r²SCAN0 run on RbNa5As2 (rubidium sodium arsenide) in P3m1 finished: computed E_gap = 1.37 eV
HSE06+D3(BJ) run on BiSeI in P21/m finished: computed E_gap = 1.90 eV [experiment: BiSeI (Pnma): optical gap 1.28 eV (optical absorption)]
HSE run on Hf2CSe MAX phase finished: computed E_gap = 0.00 eV
GW (G₀W₀@PBE) run on NaAuH2S2 in Pm finished: computed E_gap = 2.12 eV
GW (G₀W₀@PBE) run on CrW2Se4Te2 in P3m1, (0001)-plane biaxial strain: +1.5% finished: computed E_gap = 0.75 eV
r²SCAN run on intermetallic TaTi in P4/nmm, (100)-plane biaxial strain: +3% finished: computed E_gap = 0.00 eV
DD-r²SCANH run on C8H6S2 in P21/c, +1.5% uniaxial strain along [001] finished: computed E_gap = 4.72 eV
r²SCAN run on intermetallic Co3CuNi4 in Cm finished: computed E_gap = 0.00 eV
HSE run on Li3AuI4 (lithium gold iodide) in Amm2 finished: computed E_gap = 2.71 eV
BLYP+U run on Zn4CdS2Se3 in Imm2, (100)-plane biaxial strain: -3% finished: computed E_gap = 1.43 eV
rev-vdW-DF2 run on TlHCl2 in P21/m finished: computed E_gap = 3.42 eV
r²SCAN run on NdSb2O4Cl in P4/mmm finished: computed E_gap = 0.75 eV
r²SCAN+D3(BJ)+SOC run on SiAs in R3m finished: computed E_gap = 0.54 eV [experiment: SiAs (C2/m): band gap 1.45 eV (powder, diffuse reflectance)]
GGA-PBEsol run on CaMgPb2P4 in I-42m finished: computed E_gap = 0.00 eV
HISS run on Rh2Pd7 in Fmmm finished: computed E_gap = 0.00 eV
r²SCAN run on intermetallic Ta2W9Mo in P-3m1, (11-20)-plane biaxial strain: -0.8% finished: computed E_gap = 0.00 eV